First-principles data

BeCdZnSe₃ in P3m1 by AM05 => harmonic mean of the directional hole effective masses 0.312 m0
paraelectric LiNbO3 in R-3c, +3% biaxial strain in the (0001) plane by PET-OMAD-S (machine-learned potential) => V/N 11.0 A^3/atom [measured: unstrained LiNbO3 (R-3c): volume = 10.29 Å³/atom (diffraction)]